Simulation summary

Calculations on Sc2SnTe (space group C2/m) with r2SCAN yield a ρ_calc of 5.409 g/cm³, a mean nearest-neighbour (NN) spacing of 2.928 Å and a mean bond length at the Sn site for 6-fold coordination of 2.899 Å.
Calculations on Hg8SeTe7 (space group No. 115) with r2SCAN yield a ρ_calc of 7.700 g/cm³, a mean nearest-neighbour (NN) spacing of 2.799 Å, a lattice constant a of 9.237 Å, a c of 6.513 Å and an average of the 4 shortest interatomic distances from the Hg site of 2.826 Å.
With r2SCAN, we obtain for HgGa2PbCl4 (space group No. 12) a ρ_calc of 5.087 g/cm³, a mean nearest-neighbour (NN) spacing of 2.888 Å, a lattice constant a of 13.05 Å, a b lattice parameter of 4.251 Å, a c of 8.794 Å and a conventional unit cell angle β of 112.8 degrees.
Calculations on SrCaLa2Pt8 (space group No. 12) with r2SCAN yield a ρ_calc of 11.93 g/cm³, a mean nearest-neighbour (NN) spacing of 2.765 Å, a lattice constant a of 8.821 Å, a b lattice parameter of 8.185 Å, a c of 8.731 Å and a conventional unit cell angle β of 119.7 degrees.
Experimentally, Cu2HgGeS4 (Pmn21) has a density of 5.5185 g/cm³ (high-temperature orthorhombic, calculated from X-ray cell) and a = 7.688, b = 6.556, c = 6.314 Å (X-ray powder diffraction, on the paper's own axes). With r2SCAN, we obtain for wurtzite-stannite Cu2HgGeS4 (space group Pmn21) a ρ_calc of 5.513 g/cm³, a mean nearest-neighbour (NN) spacing of 2.297 Å, a lattice constant a of 7.705 Å, a b lattice parameter of 6.544 Å, a c of 6.315 Å and a mean bond length at the Ge site for 4-fold coordination of 2.251 Å.
With r2SCAN, we obtain for In5N4As (space group I-4m2) a ρ_calc of 6.607 g/cm³, a mean nearest-neighbour (NN) spacing of 2.226 Å, a lattice constant a of 3.686 Å, a c of 26.09 Å and an In-site bond distance averaged over the first neighbor shell of 2.190 Å.
With HSE06, we obtain for LiBaSrCuO4 (space group No. 47) a ρ_calc of 5.285 g/cm³, a mean nearest-neighbour (NN) spacing of 2.096 Å, a lattice constant a of 3.573 Å, a b lattice parameter of 5.567 Å, a c of 5.678 Å and a mean bond length at the Sr site for 8-fold coordination of 2.637 Å.
Calculations on KAlTe2 (space group No. 5) with PBEsol yield a ρ_calc of 3.229 g/cm³, a mean nearest-neighbour (NN) spacing of 2.830 Å, a lattice constant a of 13.32 Å, a b lattice parameter of 7.763 Å, a c of 6.635 Å and a conventional unit cell angle β of 105.5 degrees.
When unstrained Li3N (P6/mmm) is measured, the density is 1.27 g/cm³. With r2SCAN, we obtain for lithium nitride (space group No. 221) (+2% uniaxial strain parallel to [001]) a ρ_calc of 0.982 g/cm³, a mean nearest-neighbour (NN) spacing of 1.942 Å, a minimum first-shell coordination distance d_min of N of 1.932 Å, a d_max from N to its first coordination shell of 1.972 Å and an average lateral strain of -0.033 %.
Calculations on In5Ga2Sb7 (space group I-4m2) with r2SCAN yield a ρ_calc of 5.567 g/cm³, a mean nearest-neighbour (NN) spacing of 2.771 Å, a lattice constant a of 4.551 Å, a c of 45.09 Å and an average of the 4 shortest interatomic distances from the Sb site of 2.789 Å.
With r2SCAN, we obtain for Sc2In2YN5 (space group No. 12) a ρ_calc of 6.337 g/cm³, a mean nearest-neighbour (NN) spacing of 2.271 Å, a lattice constant a of 10.76 Å, a b lattice parameter of 3.301 Å, a c of 8.064 Å and a conventional unit cell angle β of 118.9 degrees.
Calculations on AgCdAsO4 (space group No. 82) with HSE06 yield a ρ_calc of 4.954 g/cm³, a mean nearest-neighbour (NN) spacing of 1.862 Å, a lattice constant a of 4.995 Å and an average of the 4 shortest interatomic distances from the Cd site of 2.180 Å.